Calculated properties

Within DFT (LDA), B2 CuZr is found to have a cell volume per atom of 16.1 Å^3/atom. Within SevenNet-l3i5 (machine-learned potential), scandium gallium aluminum oxide (Sc$_2$GaAlO$_6$) [P$\bar{6}$m2, no. 187] is found to have a cell volume per atom of 11.0 Å^3/atom. Within DFT-PBE, InAl3N4 [Pm] (+4.5% biaxial strain in the (001) plane) is found to have a cell volume per atom of 12.6 Å^3/atom. Within DFT (LDA), copper cobalt aluminum oxide (CuCo$_2$AlO$_4$) [C2/m, no. 12] (pressure: 3 GPa) is found to have a cell volume per atom of 9.5 Å^3/atom. Within DFT-PBE, the Ti-Li-Al compound TiLi$_2$Al [Fm$\bar{3}$m, no. 225] is found to have a cell volume per atom of 14.9 Å^3/atom. rock-salt PbTe [Fm-3m] was studied in rev-vdW-DF2, where its cell volume per atom equals 36.0 Å^3/atom. In the lab, it shows a volume of 33.61 Å³/atom (298 K, diffraction). Within EAM (force field), FePtPdNi [R3m] (-2% biaxial strain in the (10-10) plane) is found to have a cell volume per atom of 12.8 Å^3/atom. Within DFT (LDA), scandium gallium nitride (ScGaN$_2$) [P4/mmm, no. 123] is found to have a cell volume per atom of 10.3 Å^3/atom. Within GFN1-xTB (tight binding), Sn$_2$SiGe$_3$ [P3m1, no. 156] ((0001)-plane biaxial strain: -1%) is found to have a cell volume per atom of 26.0 Å^3/atom. TlSe-type InGaSe$_2$ was studied in DFT (LDA), where its cell volume per atom equals 23.8 Å^3/atom. magnesium zinc oxide (MgZn$_3$O$_4$) [P3m1, no. 156] ((0001)-plane biaxial strain: -2.4%) was studied in DFT-PBE, where its cell volume per atom equals 12.0 Å^3/atom. Hf3Si3N8 [R3] (+1% uniaxial strain along [1-100]) was studied in DFT-PBEsol, where its cell volume per atom equals 11.5 Å^3/atom.